Simulation summary

Experimentally, HfO2 (P21/c) has a highest zone-centre phonon of 773 cm⁻¹ (Raman scattering). Calculations on HfO2 (P42/nmc) with PBEsol (remark: without LO-TO splitting) yield a highest-frequency Γ mode without LO–TO splitting of 663 cm⁻¹.

Calculations on GeWO$_{4}$ (P2$_{1}$3, No. 198) with r2SCANh (remark: without LO-TO splitting) yield a highest-frequency Γ mode without LO–TO splitting of 1015 cm⁻¹.

Calculations on Cs$_{2}$HfGe$_{3}$O$_{9}$ (P2$_{1}$2$_{1}$2$_{1}$, No. 19) with r2SCANh (remark: without LO-TO splitting) yield a highest-frequency Γ mode without LO–TO splitting of 949 cm⁻¹.

Calculations on KMg$_{4}$(PO$_{4}$)$_{3}$ (Pnnm, No. 58) with r2SCAN (remark: without LO-TO splitting) yield a highest-frequency Γ mode without LO–TO splitting of 1209 cm⁻¹.